| formula | space group | case | functional | remark | highest optical phonon frequency at Γ [cm⁻¹] | lab value |
|---|---|---|---|---|---|---|
| NaLiO2 (sodium lithium oxide) | P63/mmc | - | SevenNet-l3i5 (machine-learned potential) | without LO-TO splitting | 814 | - |
| WC-type niobium nitride | P-6m2 | (0001) in-plane biaxial strain of +1% | DFT (LDA) | without LO-TO splitting | 548 | - |
| Sc2InN3 (scandium indium nitride) | P-3m1 | - | optB86b-vdW | without LO-TO splitting | 614 | - |
| Hf2ZrSnO8 (hafnium zirconium tin oxide) | Pmm2 | - | DFT-PBEsol | without LO-TO splitting | 670 | - |
| K2CdZnP2 (potassium cadmium zinc phosphide) | P-6m2 | - | DFT-PBEsol | without LO-TO splitting | 329 | - |
| wurtzite CdO | P63mc | +3% biaxial strain in the (11-20) plane, other dimensions held | DFT-PBE | without LO-TO splitting | 398 | unstrained CdO (rocksalt, Fm-3m): highest zone-centre phonon = 262 cm⁻¹ (infrared measurements) |
| zinc-blende gallium arsenide | - | (001) in-plane biaxial strain of +1.5% | bond-order (force field) | without LO-TO splitting | 301 | unstrained GaAs (F-43m): highest zone-centre phonon = 269 cm⁻¹ (far-infrared ellipsometry) |
| Ga2Al2P3As | Amm2 | +1.2% uniaxial strain along [010] | DFT-PBE | without LO-TO splitting | 416 | - |
| SnGe (tin germanide) | F-43m | pressurized to 4.5 GPa | PET-OMat-S (machine-learned potential) | without LO-TO splitting | 244 | - |
| B2 AuMg | Pm-3m | uniaxial ε_[001] = +3.6%, ε⊥ = 0 | EAM (force field) | without LO-TO splitting | 244 | - |
| SnSi5C2Ge4 | Cm | - | PET-MAD-S 1.6 (machine-learned potential) | without LO-TO splitting | 709 | - |
| trigonal Te | P3121 | +1.5% biaxial strain in the (10-10) plane | DFT-PBEsol | without LO-TO splitting | 123 | unstrained Te (crystalline tellurium (helical chains), P3121): highest zone-centre phonon = 144 cm⁻¹ (Raman spectroscopy) |
| RuRhAl2 intermetallic | P4/mmm | - | PET-OMat-S (machine-learned potential) | without LO-TO splitting | 338 | - |
| InGaTe2 | I4/mcm | +2.4% uniaxial strain along [001] | DFT-PBE | without LO-TO splitting | 230 | - |
| niobium pentoxide | Pmmn | uniaxial strain ε = -1% along [001] | CHGNet 0.3.0 (machine-learned potential) | without LO-TO splitting | 867 | unstrained Nb2O5 (H, P2/m): highest zone-centre phonon = 995 cm⁻¹ (298 K) |
| MoSi2-type TaNi2 | - | pressurized to 10 GPa | PET-MAD-S 1.6 (machine-learned potential) | without LO-TO splitting | 284 | - |
| Nd2HgGeO6 | P4/mmm | - | MACE-MPA-0 (machine-learned potential) | without LO-TO splitting | 793 | - |
| MgZn4S4Se | R3m | - | PET-MAD-S 1.6 (machine-learned potential) | without LO-TO splitting | 392 | - |
| Hf3Co4Ni2Si6 (hafnium cobalt nickel silicide) | Fmmm | - | PET-OMat-S (machine-learned potential) | without LO-TO splitting | 509 | - |
| Co3Pt2Pd2 intermetallic | I4/mmm | - | EAM (force field) | doubtful: it relaxed to a cell whose proportions differ from the given one's by over 8%; without LO-TO splitting | 296 | - |
| Mo2RuN3 (molybdenum ruthenium nitride) | P-6m2 | - | PET-OMat-S (machine-learned potential) | without LO-TO splitting | 604 | - |
| MgW intermetallic | Cmmm | (010) in-plane biaxial strain of -3% | PET-OMat-S (machine-learned potential) | without LO-TO splitting | 337 | - |
| zinc metastannate | Cm | - | MACE-MPA-0 (machine-learned potential) | without LO-TO splitting | 649 | - |
| Al2PAs | R3m | - | DFT-PBEsol | without LO-TO splitting | 414 | - |